Calculated properties

Crystal, Symmetry, Method, Remark, ΔE_f [eV per atom], measured
LaY3Si4, Amm2, r²SCAN, -, -0.8, -
CeTi2O6, P-31m, SCAN+rVV10, doubtful: it includes the strain energy of another functional's geometry, -3.6, "CeTi2O6 (C2/m): formation enthalpy = -2949 kJ/mol (298 K, oxide melt drop solution calorimetry)"